Task: estimate the PBEsol result for WMoO6 [Pmm2].
Answer: volume 13.9 Å³/atom

Task: estimate the MACE-MPA-0 (machine-learned potential) result for hexagonal SrAgAs [P6_3/mmc] (-1.2% uniaxial strain parallel to [1-100]).
Answer: volume 25.4 Å³/atom
When unstrained SrAgAs (P63/mmc) is measured, the volume is 24.55 Å³/atom (diffraction).

Task: estimate the SevenNet-l3i5 (machine-learned potential) result for orthorhombic PbMg2SeTe2 [Imm2] (+2% uniaxial strain parallel to [010]).
Answer: volume 36.7 Å³/atom

Q: What does PBE give for Sc2BaSnO6 [R3]?
A: The volume is 13.8 Å³/atom.

Task: estimate the PET-OMat-S (machine-learned potential) result for CuAu-type NaBi.
Answer: volume 29.2 Å³/atom

Q: What does PBEsol give for monoclinic ordered Ta0.25Nb0.75P [C2] (+1.5% equibiaxial strain in (010))?
A: The volume is 15.8 Å³/atom.

Task: estimate the LDA result for marcasite iron disulfide [Pnnm] (+3% equibiaxial strain in (001)).
Answer: volume 13.3 Å³/atom
In the lab, unstrained FeS2 (Pnnm) shows a volume of 13.61 Å³/atom (diffraction).

Task: estimate the rev-vdW-DF2 result for alpha-NaFeO2-type SrHfN2.
Answer: volume 14.3 Å³/atom

Q: What does PBEsol give for tetragonal HfSnO4 [P4/mmm] (at 8 gigapascals)?
A: The volume is 10.5 Å³/atom.

Q: What does PBE give for orthorhombic GeSc2SeTe3 [Imm2]?
A: The volume is 28.5 Å³/atom.

Q: What does Tersoff (force field) give for orthorhombic ordered Si0.5Ge0.5 [Pnma] (+3% uniaxial strain parallel to [010])?
A: The volume is 21.6 Å³/atom.

Q: What does PBE give for ZnMn5Ir2 [Amm2] (remark: doubtful)?
A: The volume is 12.8 Å³/atom.

Task: estimate the PBE result for monoclinic TiPt2NiSi4 [Pm] (-2% equibiaxial strain in (010)).
Answer: volume 14.6 Å³/atom

Q: What does SevenNet-0+D3(BJ) (machine-learned potential) give for trigonal tellurium (+0.5% uniaxial strain parallel to [1-100]) (remark: doubtful: this method may have relaxed the cell to another structure than the given one)?
A: The volume is 31.0 Å³/atom.
When unstrained Te (P3121) is measured, the volume is 33.99 Å³/atom (diffraction).

Task: estimate the PBEsol result for tetragonal ordered GaP0.5As0.5 [P-4m2].
Answer: volume 21.3 Å³/atom

Task: estimate the PET-OMat-S (machine-learned potential) result for HfTaGa4 [Pmmm].
Answer: volume 17.3 Å³/atom